* Al1 Cu2 Ta1 [P4/mmm]: r2SCAN+rVV10 E_form -0.12 eV atom⁻¹
* Mg4 S1 Se3 [Pm-3m]: DD-r2SCANH calculated E_g (direct) 3.414 eV
* Au1 Cl3 Pb1 [Pm]: DFT-r2SCAN density 5.225 g/cm3, average nearest-neighbor distance 2.418 Å, cell parameter a 5.471 Å, b-axis length 4.465 Å, c lattice constant 6.997 Å, lattice angle β of the conventional cell 108.3 °
* As1 Br3 Ca3 [Pm-3m]: DFT-PBEsol E_form -1.89 eV atom⁻¹
* N2 O1 Zr2 [I4/mmm]: PET-OMAD-S (machine-learned potential) G_H 38.38 GPa, E_VRH 106.2 GPa, C11 193.5 GPa, C12 124.2 GPa, C13 123.4 GPa, C33 253.8 GPa
* B2 P1 Sb1 [R3m], +4.5% biaxial strain parallel to (11-20), zero out-of-plane strain: r2SCAN50 calculated band gap 2.69 eV
* SrPb2O2Cl2 [C2/m]: vdW-DF-cx frequency of the lowest Γ-point optical mode (negative values denote imaginary frequencies) 51.76 cm^-1
* CsCl-type VRu, (110)-plane biaxial strain: +1%: DFT-HSE06 atomic volume 13.2 Å3/atom; vs observed: unstrained VRu (Pm-3m): volume 13.37 Å³/atom (diffraction)
* SnSb2O6 [C2/c]: MACE-MPA-0 (machine-learned potential) E_form -1.51 eV atom⁻¹
* Al4 As1 P2 Sb1 [I-4]: PET-OMAD-S (machine-learned potential) C44 49.38 GPa, Poisson's ratio from the Hill-averaged bulk and shear moduli 0.271, empirical Vickers hardness estimate 5.656 GPa, speed of sound (longitudinal, polycrystalline) 5.999 km s⁻¹, S-wave velocity of the polycrystalline material 3.360 km s⁻¹, Debye temperature Θ_D from the average sound velocity 391.9 K
* silica [P6_322]: DFT-HSE06 atomic volume 15.9 Å3/atom; vs observed: SiO2 (P3121): volume 12.56 Å³/atom (diffraction)
* F1 La1 Te1 [P6_3/mmc]: DFT-PBEsol directional harmonic mean hole mass ⟨1/m_h*⟩⁻¹ 0.365 m_0, G_H 41.05 GPa, E_VRH 104.2 GPa, C11 137.5 GPa, C12 65.02 GPa
* Ag1 Cl6 Rb2 Sc1 [Fm-3m]: TM calculated band gap 3.21 eV
* Pb3 Se1 Sn2 Te4 [R-3m], (11-20)-plane biaxial strain: -0.8%: DFT-HSE06 calculated band gap 0.59 eV
* MgPt3S8 [R-3m]: HSE06+D3(BJ) calculated band gap 0.00 eV
* P2 Se1 Y3 [Immm]: DFT-r2SCAN (remark: without LO-TO splitting) maximum zone-center phonon frequency (no LO-TO splitting) 305 cm^-1
* AlPS2Te2 [P1]: DFT-PBEsol (remark: doubtful) average ε_∞ 9.232, static refractive index n(0) averaged over directions 3.038
* B2 Ir1 Ti2 [P4/mbm]: DFT-PBEsol C33 402.2 GPa, C44 199.3 GPa, Poisson's ratio from the Hill-averaged bulk and shear moduli 0.204, speed of sound (longitudinal, polycrystalline) 7.442 km s⁻¹, S-wave velocity of the polycrystalline material 4.536 km s⁻¹, Debye temperature Θ_D from the average sound velocity 673.0 K
* L10 CoPt [P4/mmm], +2% [001] uniaxial strain: DFT-r2SCAN atomic volume 13.5 Å3/atom; vs observed: unstrained CoPt (P4/mmm): volume 13.34 Å³/atom (diffraction)
* Ag2 Mg1 Se4 Sn1 [I-42m]: r2SCAN+rVV10 directional harmonic mean hole mass ⟨1/m_h*⟩⁻¹ 0.234 m_0
* SnZrSi2O7 [C2], on the lattice of SnZrGe2O7: DFT-HSE06 calculated E_g (direct) 4.225 eV
* Ta2GeSi3 [P4/nmm]: PET-OMAD-S (machine-learned potential) C44 141.2 GPa, Poisson's ratio from the Hill-averaged bulk and shear moduli 0.242, speed of sound (longitudinal, polycrystalline) 5.633 km s⁻¹, S-wave velocity of the polycrystalline material 3.288 km s⁻¹, Debye temperature Θ_D from the average sound velocity 442.4 K
* Ir1 Lu1 Si3 [I4mm]: rev-vdW-DF2 E_form -0.62 eV atom⁻¹
* C1 N1 Rb1 [Pmmn]: DFT-r2SCAN frequency of the lowest Γ-point optical mode (negative values denote imaginary frequencies) 36.66 cm^-1